Computed values

| crystal | symmetry | system | theory | formation energy [eV/atom] | experiment |
|---|---|---|---|---|---|
| zirconium iridium telluride (Zr₇Ir₂Te₂) | Imm2 | spin polarisation off | r2SCAN | -0.79 | - |
| Ga4SnSb2Se | I-4 | - | r2SCAN | -0.23 | - |
| magnesium manganese tantalum oxide (Mg₇MnTa₁₆O₄₈) | Fmmm | - | HSE06 | -2.95 | - |
| hexagonal Pt₂Si | - | - | r2SCAN | -0.65 | Pt2Si (I4/mmm): formation enthalpy = -190 kJ/mol (298.15 K, calorimetry) |
| potassium thallium gadolinium iodide (K₂TlGdI₆) | C2 | - | r2SCAN | -1.48 | - |
| Cu₃Ga intermetallic | P6₃/mmc | - | r2SCAN | -0.11 | - |
| Heusler Co2MnSi | Fm-3m | - | r2SCAN | -0.49 | formation enthalpy = -169.6 kJ/mol (powder, 298 K, high-temperature direct synthesis calorimetry) |
| VP2O7 | Fdd2 | - | r²SCAN+U | -2.43 | - |
| Li₂TiSiO₅ | P4/nmm | - | r2SCAN | -2.95 | - |
| CdSbO₂F | P2₁/c | - | HSEsol | -1.58 | - |
| strontium niobium oxide (SrNb₂O₆) | Pnma | - | r2SCAN | -3.13 | - |
| CsK3 | P63/mmc | - | r²SCAN+rVV10 | 0.01 | - |
| HfAsTe | Immm | - | r²SCAN+rVV10 | -0.93 | - |
| CrAl₇ intermetallic | Fm-3m | - | r2SCAN | -0.06 | CrAl7 (θ, C2/m): formation enthalpy = -107 kJ/mol, or -0.139 eV/atom |
| SmAuCd intermetallic | P-62m | - | r2SCAN | -0.74 | - |
| double perovskite Ca₂AlNbO₆ | - | - | r2SCAN | -3.30 | - |